Computed values

With r2SCAN, we obtain for L12 TiRh<sub>3</sub> a volume of 13.9 Å³ per atom. As measured, TiRh3 (Pm-3m) has a volume of 13.96 Å³/atom (diffraction).